DFT results

Task: estimate the HSE06 hybrid DFT result for AsTeI in P-3m1, no. 164.
Answer: theoretical min. direct gap 1.38 eV

Q: What does HSE06 hybrid DFT give for ordered Hg0.5Cd0.5I2 in P-4m2, no. 115?
A: The theoretical min. direct gap is 2.44 eV and the theoretical band gap with SOC is 2.10 eV.

Q: What does HSE06 hybrid DFT give for MgLa2O4 in P42/ncm, no. 138?
A: The theoretical min. direct gap is 4.63 eV.

Task: estimate the HSE06 hybrid DFT result for Si8B2As4O25 in R3.
Answer: theoretical min. direct gap 5.76 eV

Task: estimate the r2SCAN meta-GGA result for stannite GaZn2CuS4.
Answer: theoretical min. direct gap 1.75 eV

Q: What does HSE06 hybrid DFT give for CsP4O6Cl in P6/mmm, no. 191?
A: The theoretical min. direct gap is 4.58 eV.

Task: estimate the HSE06 hybrid DFT result for RbAg2Sc3Te6 in C2/m.
Answer: theoretical min. direct gap 1.32 eV

In experiments on TiO2 (anatase, I41/amd), the smallest direct gap is 3.98 eV (experiment quoted from earlier work).
Q: What does HSE06 hybrid DFT give for baddeleyite-type TiO2 in P21/c?
A: The theoretical min. direct gap is 3.86 eV.

Task: estimate the HSE06 hybrid DFT result for TiCoKO4 in C2, no. 5.
Answer: theoretical min. direct gap 4.28 eV

Q: What does r2SCAN+rVV10 give for BaAl2SeI6 in P1?
A: The theoretical min. direct gap is 3.69 eV.

Q: What does HSE06 hybrid DFT give for double perovskite CaBa2TeO6?
A: The theoretical min. direct gap is 5.22 eV.

Q: What does HSE06 hybrid DFT give for rubidium arsenide in P63/mmc, no. 194?
A: The theoretical min. direct gap is 0.50 eV.

Task: estimate the HSE06 hybrid DFT result for PdSiSe in P213, no. 198.
Answer: theoretical min. direct gap 1.11 eV

Task: estimate the r2SCAN+rVV10 result for AlCuCa2C2 in Ibam, no. 72.
Answer: theoretical min. direct gap 0.42 eV

As measured, ZnIn2Te4 (I-4) has a smallest direct gap of 1.87 eV (reflectivity).
Task: estimate the HSE06 hybrid DFT result for defect chalcopyrite zinc indium telluride.
Answer: theoretical min. direct gap 1.69 eV

Q: What does HSE06 hybrid DFT give for AgLa3SiS7 in P63, no. 173?
A: The theoretical min. direct gap is 2.93 eV.